Calculations on Zn$_{19}$Sn(CN$_2$)$_{20}$ (P1, no. 1) with r2SCAN yield a compression modulus of 69 GPa.
Calculations on SbO(AsO$_4$) (P2$_1$2$_1$2$_1$, no. 19) with r2SCAN+D4 yield a compression modulus of 66 GPa.
Calculations on KBa$_3$Ir$_2$Ta$_2$O$_{12}$ (Pn$\bar{3}$m, no. 224) with PBEsol yield a compression modulus of 196 GPa.
With PBEsol, we obtain for Ni$_2$Ge$_2$P (P2$_1$/m, no. 11) a compression modulus of 132 GPa.
With r2SCAN, we obtain for MnCo5Ga6 (Immm) a compression modulus of 165 GPa.
Calculations on Li$_2$BaTa$_2$O$_7$ (I4/mmm, no. 139) with r2SCAN yield a compression modulus of 119 GPa.
Calculations on Li$_2$SiSe$_3$ (Cmc2$_1$, no. 36) with r2SCAN+rVV10 yield a compression modulus of 32 GPa.
With r2SCAN, we obtain for NaLi$_2$CaAlSiN$_4$ (Pc, no. 7) a compression modulus of 110 GPa.
With r2SCAN, we obtain for Ta2Al2GeSi (Amm2) a compression modulus of 159 GPa.
With r2SCAN, we obtain for TiVC (R$\bar{3}$m, no. 166) a compression modulus of 183 GPa.
Calculations on Mg2SiO4 (Cmc21) with r2SCAN yield a compression modulus of 190 GPa. As measured, Mg2SiO4 (olivine, Pnma) has a bulk modulus of 125 GPa (single crystal, 300 K, high-pressure single-crystal X-ray diffraction).
With r2SCAN, we obtain for IrAu$_7$Zn$_8$Sn$_8$ (P$\bar{4}$2m, no. 111) a compression modulus of 91 GPa.